| Formula | Space group | System | Functional | Calculated bandgap [eV] | experiment |
|---|---|---|---|---|---|
| K2PtAs2 | Cmcm | - | GW (G0W0 from HSE06) | 1.16 | - |
| cubic barium stannate | Pm-3m, No. 221 | - | LAK | 1.68 | band gap = 3.2 eV (perovskite) |
| Na2RhO3 | C2/m, No. 12 | - | HSE | 0.98 | - |
| Na3Co2PdO6 | C2, No. 5 | - | HSE | 2.47 | - |
| tenorite (cupric oxide) | - | - | PBE0 | 3.38 | - |
| BiCuOSe (bismuth copper oxyselenide) | P4/nmm, No. 129 | r²SCAN-relaxed geometry | G0W0 from PBE | 1.02 | band gap = 0.8 eV (ZrCuSiAs type) |
| tetragonal lead titanate | - | r²SCAN-relaxed geometry | G0W0 from r²SCAN | 3.35 | - |
| AgCuInGaSe4 | I-4, No. 82 | - | GW (G0W0 from r²SCAN) | 0.99 | - |
| Sr2FePtO6 | C2/m, No. 12 | - | HSE | 0.25 | - |
| BaCuSeF | P4/nmm | on the r2SCAN structure | G0W0 from r²SCAN | 2.91 | optical gap = 3.0 eV (at about 300 K) |
| Cs3PaPu2S6 | C2/m, No. 12 | - | HSE | 0.29 | - |
| Ag2HgGeSeS3 | Cm, No. 8 | - | GW (G0W0 from r²SCAN) | 1.13 | - |
| stannite CZTS | - | - | GW (G0W0 from r²SCAN) | 0.99 | - |
| CsV4S8 | C2, No. 5 | - | HSE | 0.58 | - |
| Mn3Ti3S8 | R-3m | - | HSE | 0.77 | - |
| kukharenkoite-(La) (Ba2La(CO3)3F) | - | - | GW (G0W0 from r²SCAN) | 7.95 | - |
| CaAg3Rh4O12 | Im-3 | - | HSE | 0.27 | - |
| Ba3Lu4O9 | R32, No. 155 | - | GW (G0W0 from r²SCAN) | 5.21 | Ba3Lu4O9 (R3): band gap = 5.64 eV (powder, diffuse reflectance) |
| AuPuF6 | P-1, No. 2 | - | r²SCAN | 0.88 | - |
| CuGeON | Pmc2_1, No. 26 | - | GW (G0W0 from r²SCAN) | 2.54 | - |
| CaBiF6 | C2/m | - | HSE | 1.39 | - |
| Ra3GaO5 | I4/mcm, No. 140 | - | HSE | 0.53 | - |
| NaNp2F8 | C2/m, No. 12 | - | HSE | 0.11 | - |
| bowieite (rhodium(III) sulfide) | - | r²SCAN-relaxed geometry | evGW0 | 0.84 | band gap = 0.8 eV (orthorhombic, thermal gap) |